Compound, Space group, Case, Method, Remark, Result, measured
Ca2WN2, C2/m, -1.5% isotropic strain within the (100) plane, PBE, -, maximum first-shell bond length around calcium 2.649 Å; ε⊥ (normal to the (100) plane) 0.553 %, -
CoCdCr4O8, F-43m, -, PET-OMat-S (machine-learned potential), not the ground state; without LO-TO splitting, top zone-centre optical mode 687 cm-1, -
Sn4S2SeTe, Pm, "biaxially strained by -1.5% in the (001) plane, cell otherwise fixed", rev-vdW-DF2, -, energy relative to the unstrained structure 3.600 meV atom⁻¹; mean in-plane stress σ∥ (positive = tensile) -1.387 GPa, -
diamond (carbon), -, +1.5% uniaxial strain parallel to [001], Tersoff (force field), -, volume per atom 6 Å^3/atom, unstrained C (Fd-3m): volume = 5.67 Å³/atom (diffraction)
BaYMn2O5, P4/mmm, no spin, LAK, -, computed Eg 0.0 eV, -
HfZrN2, P4/nmm, +1% biaxial strain in the (001) plane, SevenNet-0 (machine-learned potential), -, energy relative to the unstrained structure 3.335 meV atom⁻¹; mean in-plane stress σ∥ (positive = tensile) 4.394 GPa, -
Ag2ZnHgAs2S6, P1, on the lattice of Ag2CdHgAs2S6, HSE06@PBE, -, computed Eg 2.3 eV, -
Ga3P2Sb, I-4m2, -, GW (G0W0 from PBEsol), -, computed Eg 1.1 eV, "Ga3P2Sb (alloy, F-43m): band gap = 1.7 eV (film, spectroscopic ellipsometry)"